Calculated properties

Compound  Space group  System  Theory  Remark  Result  measured
SrY2F8 (001)  C2  slab thickness = 15.4 Å  GGA-PBEsol  -  theoretical smallest direct gap 6.532 eV  -
Y3NiLiCuAl3  P-62c  -  GGA-PBEsol  -  formation energy -0.41 eV per atom  -
Ba3Ga2Si4 (001)  C2/m  slab thickness = 8.8 Å  HSE06  doubtful  work function 3.50 eV  -
AgHgSI  P212121  Br substituting for I, 1 in 8  r²SCAN  -  lattice constant a 7.132 Å; lattice constant b 7.764 Å; lattice constant c 8.594 Å; mean distance from the doped site to its 2 nearest neighbours 2.728 Å; change in volume per atom -1.022 %  -
TiAu3Zn3  R-3  -  GGA-PBEsol  -  formation energy -0.21 eV per atom  -
V2Pt (101)  I4/mmm  slab thickness = 12.9 Å  HSE12  -  work function 4.47 eV  -
tetragonal barium molybdate  -  Rh_Mo, 1-in-4 replacement  HISS  -  theoretical gap between filled and empty levels 2.336 eV; net spin moment of the cell 1 μB; largest spin moment on one atom 0.439 μB  -
two-layer pseudowollastonite (CaSiO3)  C2/c  Bi substituting for Si (site 1 of 2), 1 in 6  evGW0@r2SCAN  doubtful  theoretical widest gap near the Fermi level 3.676 eV  -
pyrite-type MgTe2  Pa-3  (110) surface, 7.4 Å film  HSE06@PBE  -  theoretical band gap 1.63 eV  -
benitoite-type BaSi4O9  -  Au_Si (6-fold site), 1-in-8 replacement  HSE06  -  theoretical widest gap near the Fermi level 2.266 eV; theoretical gap between filled and empty levels 2.257 eV; net spin moment of the cell 1 μB; largest spin moment on one atom 0.428 μB  -
WAlO4  Cmmm  Sc_W, 1-in-4 replacement  PET-MAD-S 1.6 (machine-learned potential)  -  substitution energy -3.62 eV  -
GaAl4As3Sb2 (100)  I-4m2  slab thickness = 4.2 Å  PET-MAD-S 1.6 (machine-learned potential)  -  surface energy 0.58 J/m²  -
Ti2NiAl3  -  thin (10-10)-oriented layer, ~9 Å thick, indexed on the ordered crystal's axes, outermost Al replaced by Si  HSE06  -  density of states within about 0.2 eV of the Fermi level 0.282 states/eV per atom; spin polarisation near the Fermi level -28.13 %; largest spin moment on one atom 1.072 μB  -
HfZr3CN3 (110)  P4mm  slab thickness = 11.4 Å  HSE06  doubtful  density of states within about 0.2 eV of the Fermi level 0.295 states/eV per atom  -
TiTaNbRu3 (110)  P4mm  slab thickness = 8.6 Å  r2SCAN+SOC  -  work function 4.68 eV  -
Pt2Ni3Sn4  P3m1  neutral Sn_Pt (8-fold site), 36 atoms per supercell, pure elements as reference  optB86b-vdW  doubtful: it includes the strain energy of another functional's geometry  formation energy 1.76 eV  -
Pd2AuBi  -  thin (110)-oriented layer, thickness ~9 Å, Pt replacing the outermost Au atoms  GGA-PBEsol  -  work function 4.76 eV  -
GaSBr  Pmn21  -  rVV10  -  bulk modulus 23 GPa  -
ilmenite-type CuVO3  R-3  Ta_Cu, 1-in-8 replacement  B3PW91  doubtful  theoretical widest gap near the Fermi level 0.807 eV; theoretical gap between filled and empty levels 0.807 eV  -
Cs2SeS2  Cmc21  As_S, 1-in-12 replacement  PBEsol+D3(BJ)  -  theoretical gap between filled and empty levels 0.489 eV  -
BaAuZnIn  R3m  (11-20) surface, 9.1 Å film  r²SCAN  -  mean distance to the nearest neighbour 2.840 Å; distance between the film's outermost nuclei 7.577 Å; shortest distance between two atoms 2.595 Å  -
NaNpCO5  Pmn21  neutral O vacancy (site 3 of 4), 32-atom cell  GGA-PBEsol  doubtful  largest spin moment on one atom 2.458 μB  -
Ti2CrCo  Fm-3m  Mn_Ti, 1-in-16 replacement  r²SCAN  doubtful  density of states within about 0.4 eV of the Fermi level 0.738 states/eV per atom; spin polarisation near the Fermi level -75.40 %; net spin moment of the cell 3.653 μB; largest spin moment on one atom 3.458 μB  -
V3Pd2  I4/mmm  neutral Vac_V (8-fold site), supercell size: 25 atoms  GGA-PBEsol  -  density of states within about 0.4 eV of the Fermi level 0.912 states/eV per atom  -
InGa3N4  P-4m2  neutral V_In, 32 atoms per supercell, pure elements as reference  r²SCAN  -  formation energy 5.74 eV  -
AgCuIn2Te2S2  Fmm2  -  r2SCANh  doubtful: it includes the strain energy of another functional's geometry  energy of mixing from AgCuIn2S4 and AgCuIn2Te4 in the I-42m structure 42.97 meV/atom  -
UPt5  F-43m  -  LDA  -  density of states within about 0.4 eV of the Fermi level 1.366 states/eV per atom; spin polarisation near the Fermi level 36.68 %; largest spin moment on one atom 0.594 μB  -
NbV5  P-3m1  -  GGA-PBEsol  -  bulk modulus 192 GPa  -
Ba2AuCu  R3m  (11-20) surface, 4.5 Å film  GGA-PBEsol  -  theoretical band gap 0.00 eV  -
hcp erbium metal  -  -  GGA-PBEsol  -  volume 30.7 Å³ per atom  volume 30.50 Å³/atom (43 K, diffraction)
CuMnBiSe3 (010)  P21/m  slab thickness = 5.9 Å  HISS  not the ground state; doubtful: it includes the strain energy of another functional's geometry  surface energy 0.64 J/m²  -
WTiO4 (110)  I41md  slab thickness = 7.1 Å  GGA-PBEsol  -  theoretical band gap 0.00 eV  -